- β-Li₃AsO₄, +0.5% biaxial strain in the (001) plane: DFT-PBE average electron effective mass 0.61 m₀
- Ga-II in I4̄3d: r2SCAN+D3(BJ) electronic density of states near the Fermi level (within about 0.2 eV) 0.393 states/eV per atom
- CdNi2Br6, sheet, +2% uniaxial strain in its plane, at right angles to a shortest lattice vector, other dimensions held: DFT (LDA) maximum site-projected spin moment 1.314 μB, total energy per atom referenced to zero strain 2.174 meV atom⁻¹, 2D uniaxial stress σ (positive in tension) 0.876 N/m
- cubic HfSiO₄ in F4̄3m: DFT-PBE V/N 23.1 A^3/atom [expt.: HfSiO4 (I41/amd): volume 10.73 Å³/atom (diffraction)]